{"compound": "CrHg5O6", "space_group": "C2/c", "method": "r2SCAN meta-GGA", "unit cell dimension a [Å]": 11.30, "lattice constant b [Å]": 11.82, "c [Å]": 6.671, "β angle of the conventional unit cell [degrees]": 98.61, "expt.": "a = 11.25, b = 11.63, c = 6.595 Å (X-ray powder diffraction, on the paper's own axes)"}
{"compound": "zirconium germanide Zr₂Ge", "space_group": "I4/mmm", "system": "(100) surface, slab thickness = 5.8 Å", "method": "r²SCAN+rVV10", "surface energy σ [J m-2]": 2.07}
{"compound": "cesium rubidium zinc phosphide CsRbZn₂P₂", "space_group": "P-3m1", "system": "(11-20) surface, slab thickness = 6.1 Å", "method": "DFT (PBEsol)", "electron affinity (EA) [eV]": 2.47}
{"compound": "InAl9Sb10", "space_group": "P1", "system": "neutral Sb vacancy (site 3 of 10), 40-atom cell, from the pure elements", "method": "r²SCAN+D4", "defect formation enthalpy ΔHf [eV]": 3.67}
{"compound": "ordered Sn₀.₇₅Ge₀.₂₅Se (010) surface", "space_group": "P2/c", "system": "slab thickness = 16.6 Å", "method": "HISS", "remark": "doubtful: it includes the strain energy of another functional's geometry", "surface energy σ [J m-2]": -0.01}
{"compound": "VTa2NbC4", "space_group": "R-3m", "system": "(11-20) surface, 4.6 Å film", "method": "HSE06 hybrid DFT", "remark": "doubtful: it includes the strain energy of another functional's geometry", "surface energy σ [J m-2]": 3.59}
{"compound": "iridium cobalt telluride IrCo₃Te₈", "space_group": "C2/m", "system": "ultrathin sheet, 2-layer", "method": "MS-PBEl", "density of states within about 0.2 eV of the Fermi energy [states/eV per atom]": 0.423}
{"compound": "Sc2Cr2CSi2", "space_group": "C2/m", "system": "(100) surface, 4.2 Å film", "method": "HSE12s", "density of states within about 0.2 eV of the Fermi energy [states/eV per atom]": 0.248, "spin polarization around the Fermi energy [%]": 37.16, "maximum local spin moment [μ_B]": 3.082}
{"compound": "intermetallic Sc₄RhPt₂Zn (10-10) surface", "space_group": "R-3m", "system": "slab thickness = 5.3 Å", "method": "r2SCAN meta-GGA", "average nearest-neighbor distance [Å]": 2.644, "film thickness t from the outermost nuclear positions [Å]": 4.150, "minimum interatomic distance [Å]": 2.527}
{"compound": "XA-type AlFeMn₂ (110) surface", "system": "slab thickness = 8.0 Å", "method": "DFT (PBEsol)", "remark": "doubtful", "density of states within about 0.2 eV of the Fermi energy [states/eV per atom]": 1.062, "spin polarization around the Fermi energy [%]": 8.40, "maximum local spin moment [μ_B]": 3.014}
{"compound": "intermetallic CaGa₂Al", "space_group": "Pnma", "system": "neutral Ga interstitial, 32-site supercell", "method": "DFT (PBEsol)", "density of states within about 0.4 eV of the Fermi energy [states/eV per atom]": 0.267}
{"compound": "Pt2SSe3", "system": "sheet", "method": "DFT (PBEsol)", "theoretical maximum gap around the Fermi energy [eV]": 1.382, "theoretical energy gap between occupied and unoccupied states [eV]": 1.382}
{"compound": "β-plumbous oxide", "space_group": "Pbcm", "system": "Si substitutional on Pb, sublattice concentration 1/16", "method": "rVV10", "theoretical maximum gap around the Fermi energy [eV]": 1.186, "theoretical energy gap between occupied and unoccupied states [eV]": 0.562, "expt.": "undoped PbO (massicot, Pbcm): band gap 2.8 eV"}
{"compound": "magnesium thallium tin telluride MgTl₂SnTe₄", "space_group": "I-42m", "system": "Al substitutional on Sn, sublattice concentration 1/4", "method": "r²SCAN+SOC", "theoretical maximum gap around the Fermi energy [eV]": 0.748, "theoretical energy gap between occupied and unoccupied states [eV]": 0.000}
{"compound": "intermetallic CaYAuAg", "space_group": "F-43m", "system": "neutral vacant Ca site, 32-site supercell", "method": "DFT (PBEsol)", "density of states within about 0.4 eV of the Fermi energy [states/eV per atom]": 0.681}
{"compound": "chromium aluminum telluride Cr₄AlTe₈", "space_group": "F-43m", "system": "neutral vacant Cr site, 26 atoms per supercell, pure elements as reference", "method": "DFT (PBEsol)", "defect formation enthalpy ΔHf [eV]": 1.26}
{"compound": "WTe2", "system": "Se substituting for Te in a sheet, 12.5% Se", "method": "r2SCAN meta-GGA", "remark": "doubtful", "electron affinity (EA) [eV]": 3.81}
{"compound": "GaCdAgTeSe₂", "space_group": "Cc", "method": "PET-OMat-S (machine-learned potential)", "transverse acoustic velocity vT in polycrystalline form [km s⁻¹]": 1.670, "Debye temperature (elastic) [K]": 181.4}
{"compound": "rhombohedral perovskite lanthanum aluminium oxide", "system": "W substitutional on La, sublattice concentration 1/8", "method": "optB86b-vdW", "remark": "doubtful: it includes the strain energy of another functional's geometry", "energy of substitution [eV]": 9.60}
{"compound": "L12 Rh₃Ta (111) surface", "space_group": "Pm-3m", "system": "slab thickness = 13.3 Å", "method": "vdW-DF3-opt1", "electron work function [eV]": 5.20}
{"compound": "Ge3Si5C6", "space_group": "Cm", "system": "neutral Si-on-Ge antisite (next to 2 C), 42-atom cell, from the pure elements", "method": "DFT-LDA", "remark": "doubtful: it includes the strain energy of another functional's geometry", "defect formation enthalpy ΔHf [eV]": -0.46}
{"compound": "intermetallic Zn₄Al (10-11) surface", "space_group": "R-3m", "system": "slab thickness = 9.6 Å", "method": "HSE06 hybrid DFT", "remark": "doubtful: it includes the strain energy of another functional's geometry", "surface energy σ [J m-2]": 0.78}
{"compound": "TiNi2CuAl2", "space_group": "Amm2", "method": "MACE-MPA-0 (machine-learned potential)", "volume per atom [Å3/atom]": 12.9}
{"compound": "scheelite-type zirconium(IV) silicate", "system": "Au substitutional on Zr, sublattice concentration 1/8", "method": "SCAN+rVV10", "total spin magnetic moment of the cell [μ_B]": 0.998, "maximum local spin moment [μ_B]": 0.413}